DFT results

Compound  Symmetry  System  Theory  Remark  Computed band gap Eg [eV]  experimental value
PtGe15O32  C2, No. 5  -  r2SCANh  -  3.40  -
Tl2SrTe2  R-3m, No. 166  start: r²SCAN  GW (G0W0@r2SCAN)  -  1.91  -
Ba2ZnS3  Pnma  -  DFT-HSE06  -  2.95  band gap = 3.18 eV (powder, optical absorption spectrum)
BaZrSb  P4/nmm, No. 129  -  DFT-r2SCAN  -  0.00  -
AsTe3  P1, No. 1  -  r2SCAN+rVV10  -  0.23  -
Mg3Te2I2  P-3m1, No. 164  -  G0W0 with spin-orbit coupling  -  2.93  -
Ba16O15(O2)  I4/mmm, No. 139  -  DFT-r2SCAN  -  2.36  -
Mn2GeO4  Imma, No. 74  -  r2SCAN+U  -  1.06  -
PrCuAl3  I4mm, No. 107  -  DFT-r2SCAN  4f levels left out  0.00  -
Sr2FeTiO6  P4/mmm  -  r2SCAN+U  -  0.00  -
Sr5V3O13  P-6, No. 174  -  DFT-HSE06  -  3.76  -
Lu2Te3  C2/m, No. 12  -  DFT-HSE06  -  1.27  -
AuIn15Sn16O56  R-3m, No. 166  -  DFT-HSE06  -  1.68  -
Bi23CmSe30S6  Cm, No. 8  -  DFT-HSE06  -  0.68  -
VWMn2Fe2AlSi  P-4m2, No. 115  -  DFT-HSE06  -  0.26  -
CsScTe4  P4/nbm  -  DFT-HSE06  -  0.40  -
KHTe2O6F2  P1, No. 1  -  DFT-HSE06  -  3.55  -
Te3S2O15  C2/c, No. 15  -  DFT-HSE06  -  2.08  -
Ge4As2Te7  R3m, No. 160  -  DFT-HSE06  -  0.31  -
ZnTa2O6  P42/mnm, No. 136  -  r2SCANh  -  4.31  ZnTa2O6 (Pbcn): band gap = 4.36 eV
CaCu3Pt3O8  R3, No. 146  -  DFT-r2SCAN  -  0.00  -
V2O5  P42/m, No. 84  -  DFT-HSE06  -  3.78  V2O5 (orthorhombic layered (Pmmn)): optical gap = 2.3 eV (single crystal, 300 K, transmission EELS)
Y2Te2S  R-3m  -  DFT-r2SCAN  -  0.95  -
NbB2  C2/m, No. 12  -  DFT-r2SCAN  -  0.00  NbB2 (AlB2 type, P6/mmm): band gap = 0 eV (a metal, no gap)
HgAl2O4  Fd-3m  -  DFT-HSE06  -  2.92  -
MgGaIO6  P42nm, No. 102  -  DFT-HSE06  -  3.05  -
AgCO2  P21/c  -  DFT-HSE06  -  3.97  -
BaSrSmAgO5  Pmc21, No. 26  -  DFT-HSE06  4f levels left out  2.42  -
Tc3Si  Immm, No. 71  -  DFT-r2SCAN  -  0.00  -
CaMg3S4  R-3m, No. 166  -  DFT-HSE06  -  3.85  -
SrPd2Pt3  P6/mmm  -  DFT-r2SCAN  -  0.00  -
YAlAs2  P3m1  -  DFT-HSE06  -  0.95  -